YCu₂Sb₂S₂O₄ (space group I4/mmm), neutral Cu monovacancy, 44-atom supercell, referenced to the pure elements / PET-OMat-S (machine-learned potential) (remark: doubtful: it includes the strain energy of another functional's geometry) / defect formation energy 0.83 eV
α-V2O5 (space group Pmmn), Mn substituting for V, 1 in 8 / hybrid DFT (HSE06) (remark: doubtful) / calculated widest gap near the Fermi level 2.835 eV [lab value: undoped V2O5 (Pmmn): optical gap 2.31 eV (powder, diffuse reflectance)]
Ti3RhCo4Ir4 (space group P2/m) / mBEEF (remark: doubtful: it includes the strain energy of another functional's geometry) / energy of mixing from Ti3RhCo8 and Ti3RhIr8 in the P2/m structure -20.42 meV/atom
Cs₄Au₂AsSb (space group Amm2) / DFT (r2SCAN) / lattice constant a 7.038 Å / lattice constant b 11.44 Å / lattice constant c 7.905 Å
MoVTe₄ (space group Cm), 2D sheet, N = 2 layers / vdW-DF2 / density of states within about 0.2 eV of the Fermi level 0.539 states/eV per atom
Zr₂O(0 0 1) slab (space group P4₂/mnm), d_slab = 4.9 Å / DFT (PBEsol) / surface energy 1.86 J/m²
Sc₃Ir₂Zn(1 1 0) slab (space group P4/mmm), d_slab = 4.5 Å / DFT (r2SCAN) (remark: doubtful) / density of states within about 0.2 eV of the Fermi level 0.514 states/eV per atom
Cu₃AsS₄ (space group P4̄3m), neutral interstitial K, 32-atom simulation cell / DFT (PBEsol) / largest shift of a host atom 1.488 Å
Ru₂Co₅, thin (0001)-oriented layer, film thickness ~14 Å, {111}-oriented with respect to the parent cubic axes, Fe in place of the outermost Ru / DFT (r2SCAN) / density of states within about 0.2 eV of the Fermi level 1.059 states/eV per atom / spin polarisation near the Fermi level -74.97 % / largest spin moment on one atom 2.974 μB
BaMgBi2 (space group P4/nmm), (100) surface, 4.7 Å film / DFT (PBEsol) / surface energy 0.56 J/m²
Ir₂ZnGa(1 1 0) slab (space group P4/mmm), d_slab = 12.7 Å / r²SCAN+SOC (remark: doubtful) / density of states within about 0.2 eV of the Fermi level 0.520 states/eV per atom
Ba₂ZnO₂Cl₂ (space group C2/m), neutral Zn monovacancy, 28-atom simulation cell / r²SCAN+rVV10 / net spin moment of the cell 2 μB / largest spin moment on one atom 0.910 μB
Ca3AuIn3Ge2 (space group P-62m), (10-10) surface, 6.3 Å film / hybrid DFT (HSE06) / work function 3.55 eV
TaTi₂SnS₈ (space group C2/m) / HSE06+D3(BJ) / density of states within about 0.4 eV of the Fermi level 0.272 states/eV per atom
HgZnS₂(0 1 0) slab (space group Cm), d_slab = 5.9 Å / DFT (r2SCAN) / electron affinity 4.21 eV
MAX-phase Mo₂GaC, Sb-for-Mo substitution, 1 out of 16 / hybrid DFT (HSE06) (remark: doubtful: it includes the strain energy of another functional's geometry) / substitution energy 4.27 eV